r2SCAN+rVV10 predicts that HfO2 with the monoclinic P21/c structure, Pr acceptors on 12.5% of the cation sublattice, O-site vacancies (3.12%) providing charge compensation (fully relaxed, single Hf28Pr4O62 SQS) (remark: not checked against measurements) has a Hill average of the bulk modulus, K_H of 182 GPa and a shear modulus (Voigt–Reuss–Hill average) of 88 GPa.

HSE06 predicts that a vacancy of O next to a vacancy of Si in Si2N2O in Cmc21 (charge 0, spin 1, about C1 symmetry, nucleus: N with 2 Si at 1.65 to 1.66 Å, 3.04 Å from the atom with the most spin) (remark: the ground state is unsure) has an isotropic hyperfine parameter A_iso of ¹⁴N of 27.3 MHz, a ¹⁴N anisotropic hyperfine constant b (A∥ = a + 2b) of 4.80 MHz, a ¹⁴N nuclear quadrupole coupling constant of -1.86 MHz, a nuclear quadrupole coupling asymmetry η of 0.52, a site spin magnetisation (Voronoi-cell integration) of 0.209 electrons and a local s-channel spin population (PAW-sphere projection) of 0.021 electrons.

ωB97M-V//r2SCAN+rVV10 predicts that the reaction O-H* + Ru(EtCp)2 → O-Ru(EtCp)* + EtCpH (Ru(EtCp)2 = bis(ethylcyclopentadienyl)ruthenium) at a full inhibitor layer of aniline (bound by aniline + OH* → C6H6N* + H2O; 4.5 per nm²), less one molecule per cell, on amorphous Al2O3 with 7.2 OH/nm² (1.11 nm² surface unit cell) (remark: not checked against measurements; a surface atom is drawn up, over an unknown barrier; from a constrained structure, not a true saddle; one patch of a glass that a learned potential made; the slab has a lower form) has an E_TS relative to the separated reactants of 4.08 eV and an increase in TS energy caused by the inhibitor, relative to the uninhibited surface, each at its best site of 3.05 eV.

r2SCAN on HSE06 geometries gives interstitial Hf in diamond cubic Si in Fd-3m (charge +1, spin 3/2, about Td symmetry, nucleus: Si with 4 Si at 2.32 to 2.46 Å and 1 Hf at 2.52 Å, 2.52 Å from the atom with the most spin, mean of 4 alike) (remark: the isotropic part lacks core polarization) an isotropic ²⁹Si hyperfine parameter A_iso of -5.48 MHz and a b(²⁹Si) (A∥ = a + 2b) of -1.07 MHz.

PBEsol on rescaled r2SCAN geometries gives a freestanding 1.21 nm thick membrane with (110) surface orientation, made of nickel monoaluminide in Pm-3m (slab of 6 atomic layers, ordered Cl adlayer (8.6 atoms/nm²) on the top surface, 300 K, transport along [1-10]) (remark: not checked against measurements; the adsorbed atoms are so close that they probably repel and overlap) a ballistic electrical conductance per unit transverse length of 10.7 G₀/nm, a ballistic conductance per unit area of 0.682 ×10¹⁵ S/m², a ballistic conductance per unit area relative to bulk of 0.662, a conductivity normalised by its bulk value at the same constant τ of 0.473 and a ballistic conductance ratio G/G_clean (same crystallographic direction) of 0.767.

rev-vdW-DF2 gives the reaction SiClOCH3* → CH3O* + SiCl* on Si-terminated NbSi2(10-12) (remark: not checked against measurements) an energy change of the surface reaction, each species adsorbed on its own of -0.59 eV.

harmonic transition-state theory on optB88-vdW//rev-vdW-DF2 gives the surface reaction CFO_ads → CF_ads + O_ads on single-crystal Rh(211) (remark: the same calculation in rev-vdW-DF2 missed its lab check on barriers) a decadic logarithm of the forward rate coefficient in s⁻¹ at 200 °C of -1.0, a decadic logarithm of the forward rate coefficient in s⁻¹ at 300 °C of 1.3, a decadic logarithm of the forward rate coefficient in s⁻¹ at 400 °C of 2.9 and a log10 of the reverse rate coefficient in s⁻¹ per surface site at 300 °C, for unit coverages of the reacting species of 1.1.

ωB97M-V without VV10//ωB97X-D3(BJ) gives gaseous BH2Me (name: methylborane) a permanent dipole moment (PDM) of 0.66 D.

PBEsol on r2SCAN+rVV10 geometries gives a free-standing (-111) film of 6 cation layers cut from monoclinic (P21/c) ZrO2 (bare, doped with 1 Al for Zr and 1 interstitial H per 44 Å² cell, dopants in the second cation layer) (remark: the same calculation in r2SCAN+rVV10 missed its lab check) an energy change on moving Al from the slab center to the given site (negative if downhill) of -0.210 eV per Al.

LAK + Boltzmann transport with a constant mean free path predicts that Li2In in Cmcm (r2SCAN structure, axes c < a < b) (remark: the same calculation in r2SCAN missed its lab check) has a low-field Hall coefficient R_0 for H ∥ a at T = 295 K of 3.62 ×10⁻¹⁰ m³/C, an ordinary low-field Hall coefficient R_H for B ∥ b at 295 K (negative for electrons) of 2.27 ×10⁻¹⁰ m³/C, a low-field ordinary Hall coefficient R_H at 295 K for B ∥ c of 1.61 ×10⁻¹⁰ m³/C and a low-field ordinary Hall constant at 295 K, averaged over field directions (positive if hole-like) of 2.50 ×10⁻¹⁰ m³/C.

scalar-relativistic r2SCAN predicts that an isolated system of one neutral lithium atom and one neutral zirconium atom (lowest electronic state found, relative to the separated-atom limit) (remark: not checked against measurements; r2SCAN's free Zr atom has a configuration that isn't the lowest in CCSD(T)) has an interatomic potential at 0.6 Å of 175.5 eV, an interatomic potential at 0.7 Å of 109.3 eV, an interatomic potential at 0.8 Å of 70.75 eV, an interatomic potential at 0.9 Å of 46.47 eV, an interatomic potential at 1 Å of 30.56 eV and an interatomic potential at 1.1 Å of 20.08 eV.

PBE0-D3(BJ)//ωB97X-D3(BJ) predicts that F⁻ production by DEA to gas-phase RuF2(NH2) with RuF(NH2) as the neutral fragment (remark: not checked against measurements; a ground state's spin is unsure) has a minimum energy thermochemically required for the reaction at 0 K of 0.63 eV.

PBEsol gives Os2Al3 in I4/mmm a unit cell dimension a of 3.101 angstrom and a unit cell dimension c of 14.1615 angstrom. Experimentally, it has a = 3.106, c = 14.184 Å.

harmonic transition-state theory on r2SCAN+rVV10//rev-vdW-DF2 gives the reaction C2H5* → CH3CH* + H* on Pt(111) (remark: the same calculation in rev-vdW-DF2 missed its lab check on barriers) a decadic logarithm of the forward rate coefficient in s⁻¹ at 200 °C of 6.9, a decadic logarithm of the forward rate coefficient in s⁻¹ at 300 °C of 7.9, a decadic logarithm of the forward rate coefficient in s⁻¹ at 400 °C of 8.6 and a log10 of the reverse rate coefficient in s⁻¹ per surface site at 300 °C, for unit coverages of the reacting species of 6.0.

rev-vdW-DF2//r2SCAN+rVV10 gives the reaction [C6H5S]* + Mo(CO)6 → [C6H5S]Mo(CO)5* + CO at a full inhibitor layer of benzenethiol (bound by PhSH + NH2* → C6H5S* + NH3; 3.4 per nm²) on amorphous Si3N4 with 4.3 NH2 and 4.3 NH per nm² (1.16 nm² cell) (remark: not checked against measurements; its edge-sharing tetrahedra may be unusually reactive; one patch of a glass that a learned potential made; the separated products may be too high; the slab has a lower form) a ΔE_rxn (separated reactants → separated products) of 1.90 eV.

HSE06 gives a Si dangling bond (backed by three C) with N in place of the Si near the interface of Al2O3 on 4H-SiC(0001) (4H-SiC(0001) Si-face/Al2O3, interface no. 1, 0.9 Å on the semiconductor side) (remark: one site in one model; not checked against measurements) a passivation reaction energy (negative if exothermic) exchanging atoms with N2 molecules and Si (Fermi level at mid-gap of 4H-SiC) of 3.06 eV.

r2SCAN + defect scattering theory predicts that the W_Ti defect in titanium disilicide in Cmcm (remark: not checked against measurements) has a Δρ_0,avg/c in the dilute limit of 24.3 μΩ cm per at.%, a specific residual resistivity along the a axis (dilute limit) of 14.0 μΩ cm per at.%, a b-axis residual resistivity per atomic percent in the dilute limit of 44.9 μΩ cm per at.% and a specific residual resistivity along the c axis (dilute limit) of 13.9 μΩ cm per at.%.

G₀W₀@r2SCAN + r2SCAN relaxation energies gives the P_i defect in aluminum nitride (remark: a lower state may be missing; the host's gap may be too narrow; not converged with the cell's size; not checked against measurements) a trap level E_t − E_v (+1/0) of 2.90 eV and a trap level E_t − E_v (0/−1) of 3.79 eV.

ωB97M(2)//ωB97M-V gives the gas-phase reaction NbI5 + NH3 → NbI4(NH2) + HI (remark: not checked against measurements; the barrier from the reactants' complex may be much higher) a one-step barrier height in enthalpy at 298 K with respect to the free reactants of 44.9 kJ mol⁻¹.

ωB97M-V//ωB97X-D3(BJ) predicts that the gas-phase dissociation Mo(NtBu)2(NH2)2⁻ → Mo(NtBu)(NH2)2⁻ + NtBu (remark: not checked against measurements) has a dissociation energy D_0 of 4.39 eV.

r2SCAN+rVV10 gives calcium- and hafnium-codoped wurtzite AlN, with 16.7% and 16.7% of cation sites occupied, respectively ((0001) film, in-plane biaxial strain -3%, a single quasi-random Al32Ca8Hf8N48 configuration) a mean Bader charge on Al atoms of 2.49 e, a mean Bader charge on Ca atoms of 1.42 e, a mean Bader charge on Hf atoms of 2.28 e and a mean Bader charge on N atoms of -2.28 e.

r2SCAN predicts that Rh2Si in Pnma (r2SCAN-optimized geometry with lattice parameters b < a < c) has a specific Sharvin conductance, (111) plane of 0.517 ×10¹⁵ S/m².

r2SCAN with half a core hole gives an O atom (of a hydroxyl; neighbours In at 2.18 Å (which has 5 O), In at 2.25 Å (5 O), In at 2.29 Å (6 O); H at 1.007 Å; 1.01 Å from the defect) at interstitial H (charge +1; as a hydroxyl; nearest metals In at 2.5 Å, In at 2.7 Å, In at 2.7 Å, Ga at 2.8 Å and Ga at 2.9 Å) in amorphous In-Ga oxide (In:Ga = 3:1) (1 eV broadening, energy scale calibrated to ZnO's measured peak) (remark: such values missed their lab check; a learned potential made the glass; includes a lasting rearrangement of the glass) an O K-edge XANES onset energy at σ = 0.25 Mb of 533.17 eV, a center of gravity of the O K-edge absorption from 528 to 548 eV of 539.98 eV, a X-ray absorption peak energy E_p (O K edge, 1st of 3 peaks) of 537.9 eV, an E_peak (O K-edge XAS, 2nd of 3 peaks) of 540.5 eV and a position of the 3rd of 3 oxygen K-edge X-ray absorption peaks of 547.2 eV.

r2SCAN predicts that Mg/Ta co-doped zinc-blende AlN (33.3% Mg and 16.7% Ta, as fractions of cation sites) (fully relaxed, single Al24Mg16Ta8N48 SQS) (remark: not checked against measurements) has an energy above the wurtzite phase of 90.4 meV per formula unit.

LDA predicts that the polar Pca2₁ phase of ZrO2 with 3.12 cat.% Ga and 3.12 cat.% Nb (fully relaxed, single Zr30GaNbO64 SQS) has a direction-averaged clamped-strain static permittivity of 25.4, a clamped static relative permittivity along a (long axis) of 21.6, a static dielectric tensor component ε_22 at constant strain of 27.6 and a κ along the polar axis c (static, fixed strain) of 26.9.

r2SCAN+rVV10 predicts that the reaction Br* + H* → HBr(g) (recombinative desorption) at two bonded surface atoms (Ge-Br and Ge-H) on H-terminated Si(110) except at the reaction site (surface cell area 1.25 nm²) has a zero-point vibrational energy correction to the barrier height of -0.07 eV and a ΔZPE of reaction (to separated products) of -0.08 eV.

LC-ωPBE-D3(BJ)/SMD//B3LYP-D4 with no outer waters predicts that the aqueous conversion of [Fe(NO3)3(H2O)2] (pentagonal bipyramidal, sextet, ligand bound by 5 O) to [Fe(NO3)3(H2O)2] (dodecahedral, sextet, ligand bound by 6 O) (ligand, in any protonation state: nitrate) (remark: not checked against measurements) has a standard free energy change ΔG° at 25 °C of 5.4 kJ mol⁻¹.

optB88-vdW//rev-vdW-DF2 predicts that Mo(s) growth from the gas-phase reactants MoI4 + 2 H2 with 4 HI as the gaseous by-product (remark: this method missed its lab check, putting depositions too far uphill) has an electronic contribution to the reaction energy of 1.27 eV, a reaction free energy at 200 °C with each gas at 1 bar of 0.53 eV, a reaction free energy at 300 °C with each gas at 1 bar of 0.40 eV and a reaction free energy at 400 °C with each gas at 1 bar of 0.27 eV.

PBEsol on r2SCAN+rVV10 geometries gives the 8-formula-unit BaTiO3 perovskite supercell with 2 Hf substituted for Ti (one fully relaxed SQS supercell, Cm symmetry, a_pc ≤ b_pc ≤ c_pc) (remark: not checked against measurements) an average titanium Born charge along a of 6.04 e, an average Ti Born charge Z* parallel to b of 6.04 e, a Born effective charge along c averaged over all Ti ions of 5.38 e, an average oxygen Born charge along a of -2.98 e, an average O Born charge Z* parallel to b of -2.98 e and a Born effective charge along c averaged over all O ions of -2.78 e.

transition-state theory on r2SCAN+rVV10 predicts that the reaction SiH4(g) → SiH3* + H* (dissociative adsorption) at the two atoms of one dimer (bare Si and bare Si) on clean Si(001)-(2×1) with one As atom in the nearest equivalent top-layer site not bonded to the reaction site (surface cell area 2.36 nm²) (remark: this method missed its lab check on barriers) has a decadic logarithm of the rate per available site in 1/s, from the gas phase over the barrier, at 1 Torr and 400 °C of 3.4, a decadic logarithm of the rate per available site in 1/s, from the gas phase over the barrier, at 1 Torr and 600 °C of 3.3, a decadic logarithm of the rate per available site in 1/s, from the gas phase over the barrier, at 1 Torr and 800 °C of 3.3, a decadic logarithm of the rate per available site in 1/s, from the gas phase over the barrier, at 1 Torr and 1000 °C of 3.3, a log10(k/s⁻¹) from the adsorbed state at 400 °C of 9.9 and a log10(k/s⁻¹) from the adsorbed state at 600 °C of 10.4.

HSE06 on r2SCAN geometries gives an O atom (of a hydroxyl; neighbours Zn at 1.97 Å (which has 6 O), Ga at 2.17 Å (5 O), In at 2.22 Å (5 O); H at 1.000 Å; 1.0 Å from the defect) at interstitial H (charge -1; as a hydroxyl; nearest metals Zn at 2.5 Å, Zn at 2.5 Å, Zn at 2.6 Å, Ga at 2.7 Å and In at 2.8 Å) in a-In–Ga–Zn–O with cation ratio In:Ga:Zn = 1:1:2 (remark: such values missed their lab check; a learned potential made the glass; metals trap two of the electrons, and in HSE06 such forms are almost never as stable as charge +1; includes a lasting rearrangement of the glass) a nuclear quadrupole coupling constant C_Q of ¹⁷O of -4.62 MHz and an asymmetry parameter of the nuclear quadrupole interaction of 0.55.

optB88-vdW//r2SCAN+rVV10 predicts that the reaction Hf(NMe2)4 → C8H23HfN4* + H* (by C-H scission; Hf(NMe2)4 = tetrakis(dimethylamido)hafnium) at a full inhibitor layer of butanethiol (bound by BuSH → C4H9* + S* + ½ H2; 2.7 per nm²), less one molecule per cell, on clean (110) facet of W (1.48 nm² surface unit cell) (remark: not checked against measurements) has a reaction energy with the products still adsorbed, referenced to the separated reactants of -1.23 eV.